Compound; Space group; System; Method; Remark; Result; expt.
L21 MnCo2Sn; -; sheared by +3.38% between the [110] and [001] axes; PBEsol; -; softest optical mode frequency at q = 0 (negative if unstable) 200.1 1/cm; -
InGaSTe2; Cc; -1% biaxial strain in the (001) plane; r2SCAN; -; volume per atom 31.4 Å³ per atom; -
Ti2Zr4B3C; C2; -; r2SCAN; -; softest optical mode frequency at q = 0 (negative if unstable) 156.5 1/cm; -
AgHg2InTeSe3; Cm; -; HSE06; -; calculated bandgap 0.40 eV; -
lithium tantalum telluride LiTaTe2; P63/mmc; -; PBEsol; doubtful; εs 19.2; -
intermetallic MgZn2Al3; P2/m; -; PBEsol; -; DOS within ~0.4 eV of EF 0.342 states/eV per atom; -
Na4Pt2S2TeSe; Cm; -; r2SCAN; -; softest optical mode frequency at q = 0 (negative if unstable) 74.27 1/cm; -
Ba4Mg2AgAuSn4; Imm2; -; PET-OMat-S (machine-learned potential); -; bulk elastic modulus 30 GPa; -
Al5P3As2; R3m; -1.2% biaxial strain in the (0001) plane; PET-OMat-S (machine-learned potential); -; volume per atom 21.5 Å³ per atom; -
intermetallic InGa2; R-3m; -; r2SCAN; -; "phonon-limited in-plane resistivity ρab at 300 K 17.94 μΩ-cm; c-axis resistivity due to electron-phonon scattering at 300 K 13.58 μΩ-cm; λ 0.905; mean free path of electrons at 300 K 7.054 nm"; -
AgAcPH; P4/nmm; -; SevenNet-0 (machine-learned potential); without LO-TO splitting; maximum zone-center phonon frequency (no LO-TO splitting) 914 1/cm; -
intermetallic Ni2AgIn; P4/mmm; -; SevenNet-l3i5 (machine-learned potential); -; volume per atom 15.0 Å³ per atom; -
lead tin sulfide Pb3Sn2S5; Immm; -; PBEsol; without LO-TO splitting; maximum zone-center phonon frequency (no LO-TO splitting) 228 1/cm; -
Hf2ZrPbSe8; P3m1; -; HSE06+D3(BJ); -; calculated minimum direct band gap 0.992 eV; -
titanium tin carbide TiSn3C4; R3m; -; r2SCAN; -; heat of formation 0.46 eV per atom; -
K2Zn2STe2; C2/m; -; PBEsol; -; "polycrystalline transverse sound velocity 1.666 km/s; θD from elastic constants 180.1 K"; -
La2Zn2GeSn; P-6m2; -; PBEsol; -; volume per atom 23.9 Å³ per atom; -
zinc-blende gallium(III) antimonide; -; +1.5% (110) biaxial strain; r2SCAN; -; "D_calc 5.393 g/cm^3; average nearest-neighbor distance 2.666 Å; minimum distance from Ga to its nearest neighbors 2.666 Å; longest Ga bond length in the first coordination shell 2.685 Å; (110) out-of-plane strain -0.722 %"; unstrained GaSb (sphalerite, F-43m): density 5.619 g/cm³
MgTlO6Br; P312; -; WC; -; DOS within ~0.2 eV of EF 0.487 states/eV per atom; -
intermetallic Ir3Ru; Pm-3m; -; PBEsol; -; ρ(300 K) 5.2 μΩ-cm; -
intermetallic Ru2CuAl3; Cmmm; at 2.5 GPa; PBEsol; without LO-TO splitting; maximum zone-center phonon frequency (no LO-TO splitting) 400 1/cm; -
Zr3SSe5; P3m1; at 4 GPa; HSE06+D3(BJ); -; calculated bandgap 0.21 eV; -
SrLi2GeS2Se2; C2; -2% (001) biaxial strain; PBEsol; -; "strain energy 4.825 meV per atom; average in-plane stress (σxx + σyy)/2 (tensile > 0) -1.792 GPa"; -
CaPtGeSi2; I4mm; -; PBEsol; -; "DOS within ~0.2 eV of EF 0.275 states/eV per atom; GH 40.64 GPa; polycrystalline Young's modulus (Hill) 108.0 GPa; elastic stiffness c11 150.9 GPa; elastic stiffness c12 68.75 GPa; elastic stiffness c13 83.89 GPa"; -
GeSe2O8; C2/m; -; r2SCAN+rVV10; doubtful; hole conductivity effective mass (directional harmonic mean) 3.595 m₀; -
silver thioaluminate; P3m1; -; HSE06; -; volume per atom 18.4 Å³ per atom; volume 18.14 Å³/atom (diffraction)
AlVO4; F-43m; -1% biaxial strain in the (001) plane; BLYP+U; -; volume per atom 21.6 Å³ per atom; -
Sr3GeO; Imma; -; HSEsol+SOC; -; volume per atom 24.9 Å³ per atom; Sr3GeO (Pnma): volume 25.73 Å³/atom (diffraction)
TiSnTeSSe2; P1; -; LDA; -; volume per atom 27.6 Å³ per atom; -
Pb4O2F2IBr; Cmm2; -; PBEsol; -; me* 0.30 m₀; -
copper iron antimonide CuFeSb; P4/nmm; -; optB86b-vdW; -; "DOS within ~0.2 eV of EF 0.463 states/eV per atom; spin polarization ratio near the Fermi energy -10.02 %; maximum local spin moment 2.384 Bohr magnetons"; ordered moment 1.5 μB (for Fe, neutron powder diffraction)
intermetallic YNi2In; R-3m; -; r2SCAN-L; -; volume per atom 18.0 Å³ per atom; -